Calculated properties

When orthorhombic Cr$_{2}$O$_{3}$F in Imma, orthorhombic is calculated with r2SCAN+U, the average volume of chromium atoms by Bader partitioning is 7.3 Å^3, the average volume of oxygen atoms by Bader partitioning is 11.6 Å^3 and the average volume of fluorine atoms by Bader partitioning is 10.9 Å^3.
When vanadinite (V$_{3}$Pb$_{5}$O$_{12}$Cl) is calculated with DFT-HSE06, the calculated direct band gap is 4.12 eV, the calculated E$_{g}$ (with SOC) is 3.68 eV and the calculated direct gap E$_{g}$,dir with spin-orbit coupling included is 3.90 eV. Experimentally, it has a band gap of 2.99 eV (powder, diffuse reflectance).
We ran DFT-r2SCAN on monoclinic CoHfSc in C2/m, monoclinic and found that its mean atomic volume is 18.6 Å3/atom.
When cubic FeY$_{3}$Sr in Pm-3m, cubic is calculated with DFT-r2SCAN, the zz component of the Sr electric-field-gradient tensor in its principal axis system is 0.00 ×10²¹ V/m², the zz component of the Y electric-field-gradient tensor in its principal axis system is -9.22 ×10²¹ V/m², the EFG asymmetry parameter η at the Y site is 0.00 and the zz component of the Fe electric-field-gradient tensor in its principal axis system is 0.00 ×10²¹ V/m².
We ran DFT-r2SCAN on orthorhombic Au$_{3}$La$_{2}$Sr in Cmmm, orthorhombic (remark: metallic, and in good metals electrons carry most of the heat) and found that its ratio of bulk modulus to shear modulus is 2.96, its v$_{l}$ is 3.00 km/s, its transverse speed of sound is 1.45 km/s, its Debye-averaged speed of sound is 1.63 km/s, its θ$_{Debye}$ is 161 K and its minimal lattice thermal conductivity (k$_{min}$) is 0.36 W/(m·K).
We ran DFT-r2SCAN on tetragonal InPt$_{2}$La$_{2}$ in P4/mbm, tetragonal and found that its 5d-projected electron count per La site in the occupied bands is 2.1, its mean energy of the filled lanthanum 5d states measured from the Fermi level is -2.80 eV, its 4f-projected electron count per La site in the occupied bands is 0.2, its mean energy of the filled lanthanum 4f states measured from the Fermi level is -2.25 eV, its 5d-projected electron count per Pt site in the occupied bands is 9.0 and its mean energy of the filled platinum 5d states measured from the Fermi level is -3.26 eV.
We ran r2SCAN+rVV10 on monoclinic SnIn$_{2}$K$_{2}$Se$_{6}$ in C2/m, monoclinic and found that its Sn–Se nearest-neighbor distance is 2.70 Å, its In–Se nearest-neighbor distance is 2.76 Å and its K–Se nearest-neighbor distance is 3.28 Å.
We ran r2SCAN+U on orthorhombic Ti$_{2}$Eu$_{3}$O$_{5}$ in Immm, orthorhombic and found that its J$_{s}$ is 1.75 T and its electron spin polarisation at ε$_{F}$ is 66 %.
We ran DFT-r2SCAN on Ru2Rh in Cm and found that its formation energy per atom is 0.01 eV atom⁻¹.
When NaPbP3O9 in P-1 is calculated with r2SCAN shifted to the HSE06 gap with spin–orbit coupling, the RI at 589 nm (51° from the c axis) is 1.70, the index of refraction at 34° to the a-axis for a wavelength of 589 nm is 1.72 and the refractive index at 589 nm for light polarized at 44° to b is 1.74.
We ran DFT-r2SCAN on orthorhombic Ru$_{5}$V$_{2}$Ge in Pbam, orthorhombic and found that its absorptive part of the interband relative permittivity at 3 eV is 32 and its absorptive part of the interband relative permittivity at 5 eV is 10.
When Nb5Al3 in I4/mcm is calculated with DFT-r2SCAN (remark: metallic, and in good metals electrons carry most of the heat), the ratio of bulk modulus to shear modulus is 2.47, the v$_{l}$ is 6.19 km/s, the transverse speed of sound is 3.17 km/s, the Debye-averaged speed of sound is 3.55 km/s, the θ$_{Debye}$ is 410 K and the minimal lattice thermal conductivity (k$_{min}$) is 1.0 W/(m·K).
When tetragonal Rh$_{2}$Sr$_{3}$O$_{7}$ in I4/mmm, tetragonal is calculated with DFT-r2SCAN, the mean atomic volume is 13.1 Å3/atom.
We ran DFT-r2SCAN on monoclinic HfTh$_{2}$Ca$_{3}$P$_{6}$ in C2/m, monoclinic and found that its abs(C$_{Q}$) for Hf is 75.8 MHz and its maximum hafnium nuclear quadrupole resonance (NQR) frequency is 15.8 MHz.
When trigonal SnMnF$_{6}$ in P312, trigonal is calculated with r2SCAN+U, the mean Bader charge on manganese atoms is 1.70 e, the mean Bader charge on tin atoms is 2.86 e and the mean Bader charge on fluorine atoms is -0.76 e.
We ran DFT-r2SCAN on monoclinic Sn$_{3}$Ta$_{2}$Ti$_{4}$C$_{3}$ in C2/c, monoclinic and found that its zz component of the Ta electric-field-gradient tensor in its principal axis system is 8.67 ×10²¹ V/m², its EFG asymmetry parameter η at the Ta site is 0.16, its abs(C$_{Q}$) for Ta is 664 MHz and its maximum tantalum nuclear quadrupole resonance (NQR) frequency is 142 MHz.
When monoclinic N$_{2}$S$_{3}$O$_{5}$ in P2$_{1}$/c, monoclinic is calculated with r2SCAN+rVV10, the energy above the convex hull is 207 meV atom⁻¹, the cohesive energy E$_{c}$ is 3.91 eV atom⁻¹ and the density is 2.44 g/cc.
We ran DFT-r2SCAN on orthorhombic AlGa$_{2}$In in Pmmm, orthorhombic and found that its G is 13.4 GPa, its Young's modulus E is 37.4 GPa, its Poisson's ratio is 0.39, its density is 5.91 g/cc, its bulk modulus of elasticity is 56.6 GPa and its universal anisotropy index (5G_V/G$_{R}$ + K$_{V}$/K$_{R}$ − 6) is 2.0.
When cubic SnZn$_{6}$Y$_{12}$ in Im-3, cubic is calculated with DFT-r2SCAN, the 5p-projected electron count per Sn site in the occupied bands is 3.4 and the mean energy of the filled tin 5p states measured from the Fermi level is -2.43 eV.
We ran r2SCAN+rVV10 on orthorhombic InScNiTe$_{3}$ in Cmcm, orthorhombic and found that its 5p-projected electron count per In site in the occupied bands is 1.3, its 5s-projected electron count per Te site in the occupied bands is 1.8, its mean energy of the filled tellurium 5s states measured from the Fermi level is -11.39 eV, its 5p-projected electron count per Te site in the occupied bands is 4.4 and its mean energy of the filled tellurium 5p states measured from the Fermi level is -2.99 eV.
We ran DFT-r2SCAN on orthorhombic TiHf$_{3}$N$_{2}$ in Amm2, orthorhombic and found that its Ti–N nearest-neighbor distance is 2.10 Å and its Hf–N nearest-neighbor distance is 2.21 Å.
We ran DFT-r2SCAN on ZrPd6In5 in Immm and found that its mean Bader charge on zirconium atoms is 1.74 e, its mean Bader charge on palladium atoms is -0.73 e and its mean Bader charge on indium atoms is 0.53 e.
When Ti2Ni4Cu3 in P-3m1 is calculated with DFT-r2SCAN, the mean atomic volume is 11.8 Å3/atom.
We ran r2SCAN+rVV10 on rhombohedral FrBS$_{2}$ in R-3c, rhombohedral and found that its B–S nearest-neighbor distance is 1.77 Å and its Fr–S nearest-neighbor distance is 3.55 Å.
When monoclinic In$_{3}$IBrCl in P2$_{1}$/m, monoclinic is calculated with r2SCAN+rVV10, the mean energy of the filled bromine 4p states measured from the valence band edge is -3.15 eV, the 3p-projected electron count per Cl site in the occupied bands is 5.4 and the mean energy of the filled chlorine 3p states measured from the valence band edge is -3.81 eV.
When monoclinic tungsten dioxide is calculated with r2SCAN+U, the ratio of bulk modulus to shear modulus is 2.32, the v$_{l}$ is 6.05 km/s, the transverse speed of sound is 3.16 km/s, the Debye-averaged speed of sound is 3.54 km/s, the θ$_{Debye}$ is 468 K and the minimal lattice thermal conductivity (k$_{min}$) is 1.4 W/(m·K).
We ran DFT-r2SCAN on monoclinic Co$_{2}$Zr$_{3}$Si$_{4}$ in C2/m, monoclinic and found that its C$_{44}$ is 106 GPa, its C$_{55}$ is 90.8 GPa, its C$_{66}$ is 130 GPa, its C$_{15}$ is -2.2 GPa, its C$_{25}$ is 11.3 GPa and its C$_{35}$ is -21.2 GPa.
When monoclinic Ga$_{2}$SeS$_{2}$ in Cc, monoclinic is calculated with DFT-r2SCAN, the zz component of the Se electric-field-gradient tensor in its principal axis system is -18.0 ×10²¹ V/m² and the EFG asymmetry parameter η at the Se site is 0.23.
We ran DFT-r2SCAN on rhombohedral Ni$_{15}$Co$_{2}$La$_{2}$ in R-3m, rhombohedral and found that its mean atomic volume is 12.8 Å3/atom.
We ran DFT-r2SCAN on Sc4PTeSe2 in P2/m and found that its N(E$_{F}$) with SOC is 0.49 per eV per atom.
When orthorhombic TiInMgS$_{4}$ in Imma, orthorhombic is calculated with r2SCAN shifted to the HSE06 gap, the calculated absorption edge offset above E$_{g}$ is 0.18 eV, the threshold energy for direct absorption of 10 per micrometer is 1.85 eV, the α at 589 nm (direct transitions only) is 19 per μm and the ideal solar conversion efficiency of a 0.5 micron thick PV cell without phonon-assisted absorption is 23.0 %.
When tetragonal MnLiCsS$_{2}$ in I-4m2, tetragonal is calculated with r2SCAN with spin–orbit coupling, the MAE/V is 0.074 MJ/m³ and the magnetocrystalline energy is 0.055 meV per magnetic atom.